DFT results

formula  space group  case  method  remark  result  measured
orthorhombic CsTmZnTe3  Cmcm, orthorhombic  on the r2SCAN+rVV10 structure  G0W0 from PBE  4f levels left out  calculated direct gap Eg^dir 2.50 eV  -
monoclinic nickel diphosphide  -  -  r²SCAN+D4  -  cell length a 6.410 angstrom; cell length b 5.563 angstrom; lattice parameter c 5.582 angstrom; β 119.28 degrees  a = 6.374, b = 5.616, c = 5.629 Å (single crystal, 100 K, single-crystal X-ray diffraction, on the paper's own axes)
monoclinic K2CuGa3Se6  C2/c, monoclinic  -  r²SCANh  -  calculated band gap 2.28 eV  -
tetragonal potassium superoxide  -  -  PBEsol  -  formation enthalpy -0.90 eV/atom  formation enthalpy -284.5 kJ/mol (tetragonal, 298 K)
α-MnS  Fm-3m  -  revPBE+D3  D3 may have made this false; in its own antiferromagnetic order  net magnetization 0.00 μ_B/atom  -
zinc-blende gallium nitride  F-43m, cubic  -  PBEsol  -  TO(Γ) frequency 537 cm^-1  zone-centre TO phonon 555 cm⁻¹ (zincblende, 298 K, Raman)
O'3-sodium nickel oxide  -  -  MS2  -  volume per atom 9.8 Å³ per atom  volume 9.98 Å³/atom (diffraction)
HoNiSb  F-43m  on the r2SCAN structure  DD-r²SCANH  4f levels left out  calculated band gap 0.56 eV  band gap 0.15 eV (thermal activation gap)
hexagonal lanthanum oxide  P-3m1, trigonal  -  LDA  -  formation enthalpy -3.72 eV/atom  formation enthalpy -1794.1 kJ/mol (298 K)
CaZn2  Imma  -  MS2  -  volume per atom 20.3 Å³ per atom  -
tarapacaite (potassium chromate)  -  -  BLYP  it relaxed far from the starting structure; of the electrons alone, at long wavelengths  refr. index 1.61; optical anisotropy Δn 0.00343  refractive index 1.722 (tarapacaite, α, orthorhombic, single crystal, at 589 nm)
alpha-K2Hg3Sn2S8  -  on the r2SCAN+rVV10 structure  HSE06 with spin-orbit coupling  -  calculated band gap 2.13 eV  band gap 2.39 eV (α, orthorhombic)